DFT results

According to PBEsol, the NaCuC₂(110) surface [P4/mmm, No. 123] (10.5 Å thick) has a CBM depth below vacuum of 4.00 eV.
At the optB88-vdW level, the (110) surface of rock-salt SnSe [Fm-3m] (8.4 Å film) shows a CBM depth below vacuum of 3.93 eV. In experiments on SnSe (orthorhombic (GeS-type, Pnma)), the electron affinity is 4.03 eV ((100) face, photoemission plus optical absorption).
At the HISS level, a neutral Zr-on-Te antisite in a sheet of ZrTeS4 (36-atom cell) shows a CBM depth below vacuum of 4.57 eV.
According to HSE06, the (101) surface of CsPbCl2Br [P4/mbm] (9.4 Å film) has a CBM depth below vacuum of 2.41 eV.
At the r2SCAN-L level, the NaAg₂Cl₃(110) surface [I4/mmm, No. 139] (11.0 Å thick) shows a CBM depth below vacuum of 3.49 eV.
At the r2SCAN level, the GaAlNSb(010) surface [Cc, No. 9] (7.5 Å thick) shows a CBM depth below vacuum of 3.75 eV.
According to r2SCAN+D3(BJ), the CdHg₃ZnTe₅(112̄0) surface [R3m, No. 160] (4.5 Å thick) has a CBM depth below vacuum of 3.49 eV.
At the LDA level, the (001) surface of HfTiSi2O8 [Immm] (9.6 Å film) shows a CBM depth below vacuum of 6.48 eV.
According to HSEsol, a sheet of BiSbSe3 [Pmn21] (1 layer) (remark: doubtful) has a CBM depth below vacuum of 4.34 eV.
According to HSE06, the (11-20) surface of corundum-type In2O3 [R-3c] (8.3 Å film) has a CBM depth below vacuum of 5.44 eV. As measured, In2O3 (Ia-3) has an electron affinity of 4.5 eV.
At the LDA level, the Cd₃SSeTe(010) surface [Cc, No. 9] (11.3 Å thick) shows a CBM depth below vacuum of 4.61 eV.
According to PBEsol+D3(BJ), the K₂NaI₃(100) surface [Immm, No. 71] (9.5 Å thick) has a CBM depth below vacuum of 2.22 eV.